DFT results

H8TiN2F6 (space group P-3m1), at 2 GPa
functional: r²SCAN
computed smallest direct gap: 5.611 eV

C28H24N2O4S4 (space group P-1), at 2 GPa
functional: HSE06+D3(BJ)
computed smallest direct gap: 1.861 eV

ZrSeTe (space group I2_12_12_1)
functional: evGW0@r2SCAN
computed smallest direct gap: 2.702 eV
median energy of the optical transitions: 5.132 eV

Na2SiSe3 (space group Cmc2_1)
functional: HSE06
computed smallest direct gap: 3.434 eV
hole mass (harmonic mean over directions): 0.999 m_e

Pb4ZnSeTe4 (space group Cm)
functional: revM06
computed smallest direct gap: 2.362 eV

PS2 (space group C2/m)
functional: HSE06+D3
computed smallest direct gap: 2.159 eV

Bi3SbSe2Te4 (space group Pm)
functional: r2SCAN+D3(BJ)
computed smallest direct gap: 0.444 eV

Ca4Sb2S (space group I-42d), +1% biaxial strain in the (001) plane
functional: HSE12s
computed smallest direct gap: 1.781 eV

C3Si (space group Pmma), +1.5% biaxial strain in the (001) plane
functional: rSCAN
computed smallest direct gap: 0.931 eV

AuCuO (space group P21/m), +1% biaxial strain in the (100) plane, other dimensions held
functional: HSEsol
computed smallest direct gap: 1.401 eV

stannite copper cadmium germanium selenide
functional: PBE0
computed smallest direct gap: 1.469 eV
median energy of the optical transitions: 5.367 eV
observed: band gap 1.2 eV (α, stannite type)

ZrGeSi4N8 (space group I-4)
functional: HSE06
computed smallest direct gap: 4.013 eV

monoclinic KO3Cl (space group P21/m)
functional: HSE06
computed smallest direct gap: 7.141 eV
observed: band gap 8.0 eV (reflection and photoemission yield spectra)

RbTaP2O8 (space group C2/m), +1.5% uniaxial strain along [001]
functional: DD-RSH-CAM
computed smallest direct gap: 7.440 eV

C27H20OS2 (space group P-1)
functional: M06-HF
computed smallest direct gap: 7.111 eV

Ag2Al2S3Te (space group C2), +0.8% uniaxial strain along [001]
functional: HSE06
computed smallest direct gap: 2.659 eV
energy relative to the unstrained cell: 0.175 meV/atom
uniaxial stress, positive in tension: 0.308 GPa

C10H12N2 (space group Cc), at 0.5 GPa
functional: r2SCAN+D3(BJ)
computed smallest direct gap: 2.961 eV

barium cadmium sulfide Ba2CdS3 (space group P-3m1)
functional: HSE06
computed smallest direct gap: 3.023 eV

sodium gold hafnium telluride NaAu3HfTe4 (space group P-43m), +1.2% biaxial strain in the (001) plane
functional: HSE06
computed smallest direct gap: 1.632 eV
hole mass (harmonic mean over directions): 0.352 m_e
energy relative to the unstrained cell: 1.281 meV/atom
mean in-plane stress, positive in tension: 0.572 GPa

Fr2PdF6 (space group Fm-3m)
functional: HSE06
computed smallest direct gap: 4.764 eV
shear modulus (Hill average): 5.70 GPa
Young's modulus (Hill average): 15.21 GPa
elastic constant C11: 23.18 GPa
elastic constant C12: 11.20 GPa
elastic constant C44: 5.52 GPa

strontium calcium lead oxide SrCaPb4O10 (space group P1)
functional: AK13
computed smallest direct gap: 1.063 eV

CuBSSe (space group Cc)
functional: M05-2X
computed smallest direct gap: 4.829 eV

Pb2SeBr2 (space group R-3m), -3.6% uniaxial strain along [1-100]
functional: rev-vdW-DF2
computed smallest direct gap: 1.367 eV

ordered Ga0.5Al0.5N (space group C2/m)
functional: WC
computed smallest direct gap: 2.366 eV